First-principles data

A neutral Sn-on-Ge antisite (next to 3 Ge and 1 Sn) in SnGe4Si (P3m1) (24-atom cell) was studied in optB86b-vdW, where its DOS within ~0.4 eV of EF equals 0.078 states/eV per atom.
A substitutional germanium impurity at the silicon site (next to 1 Mo, 5 Si and 4 W) in orthorhombic W2MoSi6 (Immm) (1/18 substitution) was studied in PBE, where its DOS within ~0.4 eV of EF equals 0.142 states/eV per atom.
tetragonal Sr2ZrTiO6 (I4/m) was studied in MACE-MPA-0 (machine-learned potential), where its average volume per atom equals 13.3 Å³ per atom.
orthorhombic MgCd2Zn2Te5 (Imm2) was studied in SevenNet-l3i5 (machine-learned potential), where its bulk modulus B equals 38 GPa.
A substitutional indium impurity at the silicon site (site 2 of 4) in orthorhombic Si3C2Ge (Pmm2) (1/12 substitution) was studied in AM05 (remark: doubtful: it includes the strain energy of another functional's geometry), where its substitution energy equals 0.23 eV.
The (001) facet of rock-salt calcium monoselenide (11.8 Å thin film) was studied in PBEsol, where its ionization potential (IP) equals 4.80 eV.
Within r²SCAN, the (100) facet of orthorhombic Cd3Se2S (Imm2) (4.3 Å thin film) is found to have an ionization potential (IP) of 6.11 eV.
The (100) facet of orthorhombic RbC2N3 (Pbcm) (8.6 Å thin film) was studied in rSCAN (remark: doubtful: it includes the strain energy of another functional's geometry), where its γ_surf equals 0.20 J/m^2.
Within rev-vdW-DF2, tetragonal PbGeSe2 (I4_1/amd) is found to have a heat of formation of -0.37 eV per atom.
The (001) facet of C49-titanium disilicide (7.1 Å thin film) was studied in r2SCAN+rVV10, where its DOS within ~0.2 eV of EF equals 0.422 states/eV per atom.
Within PBEsol, triclinic Be2ZnCd3Te6 (P1) is found to have a heat of formation of -0.35 eV per atom.
GaAlO3 (Cm) was studied in PBEsol, where its a-axis length equals 12.05 angstrom, its b lattice parameter equals 2.978 angstrom, its lattice constant c equals 5.715 angstrom and its angle β between the conventional lattice vectors a and c equals 103.8 °.
AlBN2 (Amm2) was studied in rVV10, where its calculated band-gap energy equals 2.87 eV.
orthorhombic yttrium monoaluminate (Imma) was studied in r²SCAN, where its average volume per atom equals 10.1 Å³ per atom. When YAlO3 (P63/mmc) is measured, the volume is 12.34 Å³/atom (diffraction).
The (100) facet of tetragonal Fe2CoNi (I-4m2) (7.0 Å thin film) was studied in PBE, where its mean NN distance equals 2.443 angstrom, its film thickness (nucleus to nucleus) equals 5.380 angstrom and its shortest interatomic distance equals 2.402 angstrom.
The (11-20) facet of rhombohedral caesium germanium bromide (R3m) (4.0 Å thin film) was studied in PBE+D3, where its calculated band-gap energy equals 2.96 eV.